Calculated properties

| compound | space group | case | method | remark | result | experimental value |
|---|---|---|---|---|---|---|
| LiLa4CuO8 | Cmmm | neutral interstitial fluorine, 28-atom cell | HSEsol | doubtful: the step to a band edge, which was taken from another method's bands, may not hold here | theoretical gap between filled and empty levels 0.000 eV | - |
| Ta2O5 | Cmmm | (110) surface, 7.4 Å film | PBE | - | electron affinity 3.91 eV | Ta2O5 (phase not stated): electron affinity = 3.3 eV |
| MoSSe | P-6m2 | P substituting for Se (site 1 of 2), 1 in 12 | PBE+D3(BJ) | - | lattice constant a 3.214 Å; lattice constant c 24.50 Å; mean distance from the doped site to its 3 nearest neighbours 2.408 Å; change in volume per atom -1.130 % | - |
| Na2Li4CdCl8 | I4/mmm | - | PBE+D3(BJ) | doubtful: it includes the strain energy of another functional's geometry | energy of mixing from Na6CdCl8 and Li6CdCl8 in the Fm-3m structure 26.39 meV/atom | - |
| SnPtSe4 | C2/m | - | PBE+D3(BJ) | - | density of states within about 0.2 eV of the Fermi level 0.126 states/eV per atom | - |
| alpha-RbAlF4 | P4/mbm | Cd substituting for Al, 1 in 4 | HSE06@PBE | - | theoretical widest gap near the Fermi level 6.872 eV; theoretical gap between filled and empty levels 1.006 eV; net spin moment of the cell 1 μB; largest spin moment on one atom 0.165 μB | - |
| zinc blende InSb | - | neutral interstitial hydrogen, 32-atom cell, Sb-rich | PBE+D3 | doubtful: it includes the strain energy of another functional's geometry | formation energy 0.95 eV | - |
| CuAl2 | Cmmm | neutral missing copper atom, 36-atom cell, Cu-rich | PBE | doubtful: it includes the strain energy of another functional's geometry | formation energy 0.77 eV | - |
| SnGe2SiO8 | Cmm2 | - | PBE | - | lattice constant a 6.322 Å; lattice constant b 6.430 Å; lattice constant c 5.896 Å | - |
| NiS (110) | Fm-3m | 9.9 Å film | PBEsol | - | surface energy 0.87 J/m² | - |
| TaMoSe4 | P-6m2 | tungsten incorporated on the tantalum sublattice, 1 in 4 | PBE+D3(BJ) | - | lattice constant a 3.334 Å; lattice constant c 12.63 Å; mean distance from the doped site to its 6 nearest neighbours 2.545 Å; change in volume per atom -1.216 % | - |
| WMoN2 (11-20) | P6_3/mmc | 5.7 Å film | PBE | - | work function 4.39 eV | - |
| rhombohedral Ca3SiO5 | - | copper incorporated on the calcium sublattice (site 3 of 3), 1 in 9 | r²SCAN+D3(BJ) | - | net spin moment of the cell 1 μB; largest spin moment on one atom 0.569 μB | - |
| AlInP2 | P-4m2 | - | CHGNet 0.3.0 (machine-learned potential) | - | bulk modulus 59 GPa | - |
| Ga7P4As3 | R3 | neutral phosphorus self-interstitial, 42-atom cell, from the pure elements | PW91 | doubtful: it includes the strain energy of another functional's geometry | formation energy 3.85 eV | - |
| TiNbCo4 | F-43m | - | PBEsol | - | lattice constant a 6.598 Å | - |
| Sn3PbO4 | I4mm | - | PBE+D3(BJ) | - | lattice constant a 5.490 Å; lattice constant c 9.647 Å; density 7.167 g/cm³; mean distance to the nearest neighbour 2.249 Å; mean distance from Sn to its 4 nearest neighbours 2.231 Å | - |
| 4H-SiC (10-10) | - | 5.4 Å film, hydrogen-capped | HSE06@PBE | - | electron affinity 1.52 eV | - |
| TiSSe | P3m1 | two-dimensional crystal, 1 layer | PBEsol | doubtful: it includes the strain energy of another functional's geometry | formation energy -1.24 eV per atom | - |
| Al13Os4 | P-1 | neutral osmium antisite on the aluminum site (site 5 of 7), 34-atom cell, Os-rich | PET-OMAD-S (machine-learned potential) | - | formation energy 0.73 eV | - |
| CoF2 | P42/mnm | Ni substituting for Co, 1 in 8 | r2SCAN | doubtful | net spin moment of the cell 5 μB; largest spin moment on one atom 2.613 μB | - |
| BiSbSeTe2 | - | neutral Te vacancy (site 3 of 4) in a sheet, 20-atom cell | PBEsol+D3(BJ) | doubtful | electron affinity 4.51 eV | - |
| MoSi2C3 | P3m1 | antimony incorporated on the silicon sublattice (site 1 of 2), 25% Sb | WC | - | density of states within about 0.4 eV of the Fermi level 0.417 states/eV per atom | - |
| α-quartz SiO2 | P3121 | (0001) surface, 5.5 Å film | PBE | - | electron affinity 4.58 eV | SiO2 (amorphous): electron affinity = 0.9 eV (298 K) |
| face-centered cubic Ni (110) | - | 11.0 Å film | LDA | - | density of states within about 0.2 eV of the Fermi level 1.893 states/eV per atom; spin polarisation near the Fermi level -80.03 %; largest spin moment on one atom 0.722 μB | - |
| zinc blende CdO (110) | - | 3.5 Å film | r2SCAN | - | electron affinity 4.60 eV | - |
| cubic BaSnO3 | - | - | PBE | - | longitudinal speed of sound in a polycrystal 6.063 km/s; transverse speed of sound in a polycrystal 3.588 km/s; elastic Debye temperature 483.8 K | longitudinal speed of sound = 6150 m/s (cubic, single crystal, 298 K), transverse speed of sound = 3.82 km/s (polycrystal, 95% dense, 295 K, ultrasonic pulse-echo), Debye temperature = 497 K (cubic, single crystal, calorimetric) |
| vacancy-ordered double perovskite Rb2SnBr6 | Fm-3m | Te substituting for Br, 4.17% Te | PBE | - | net spin moment of the cell 1 μB; largest spin moment on one atom 0.337 μB | - |
| CrB-type NbB (001) | Cmcm | 4.7 Å film | PBE | doubtful: it includes the strain energy of another functional's geometry | surface energy 3.21 J/m² | - |
| cubic perovskite BaTiO3 | - | - | RPBE | - | theoretical band gap 1.71 eV | band gap = 3.41 eV (thermal gap from high-temperature equilibrium conductivity (above 600 C), conductivity minimum vs PO2) |
| W6C5 | C2/m | - | PBEsol | - | shortest distance between two atoms 2.118 Å | - |
| WNbS2Se2 | P3m1 | bismuth incorporated on the niobium sublattice, 1 in 4 | vdW-DF-cx | doubtful: it includes the strain energy of another functional's geometry | substitution energy 4.79 eV | - |